Q: What does LDA give for ordered SnS1.25Se0.75 in Cm (Cm site ordering, fraction of unlike pairs = 54%)?
A: The volume per atom is 22.7 A^3/atom.

Task: estimate the GGA-PBEsol result for CsAsCl4 in Cmmm.
Answer: volume per atom 34.0 A^3/atom

Q: What does GGA-PBEsol give for BaPbHf2O6 in P4/mmm (biaxial ε_∥ = -3%, (001) plane)?
A: The volume per atom is 13.5 A^3/atom.

Task: estimate the r²SCAN result for CsAsBr4 in Cmmm.
Answer: volume per atom 40.7 A^3/atom

Task: estimate the GGA-PBEsol result for tetragonal HfO2 (under 12 GPa).
Answer: volume per atom 10.4 A^3/atom
In experiments on HfO2 (P21/c) at ambient pressure, the volume is 11.53 Å³/atom (diffraction).

Q: What does PET-MAD-S 1.6+D3(BJ) (machine-learned potential) give for Ti4AlN3 in P63/mmc (uniaxially strained by -3% along [0001])?
A: The volume per atom is 10.9 A^3/atom.
When unstrained Ti4AlN3 (P63/mmc) is measured, the volume is 11.33 Å³/atom (diffraction).

Task: estimate the GGA-PBEsol result for Fe7Co in P2/m.
Answer: volume per atom 10.9 A^3/atom

Q: What does MACE-MPA-0 (machine-learned potential) give for ordered Cd0.6Hg0.4Te in R3m (biaxial ε_∥ = -1%, (100) plane)?
A: The volume per atom is 36.5 A^3/atom.

Q: What does GGA-PBEsol give for rutile-type PdF2 in P42/mnm?
A: The volume per atom is 13.4 A^3/atom.
In experiments on it, the volume is 13.87 Å³/atom (diffraction).

Task: estimate the GGA-PBE result for ordered YGa0.5Sc0.5N2 in P3m1 (under 3 GPa).
Answer: volume per atom 15.1 A^3/atom

Task: estimate the GFN1-xTB (tight binding) result for InB3P4 in P-43m.
Answer: volume per atom 15.6 A^3/atom

Task: estimate the PET-MAD-S 1.6 (machine-learned potential) result for AgCu2Sn in R3m (under 8 GPa).
Answer: volume per atom 14.8 A^3/atom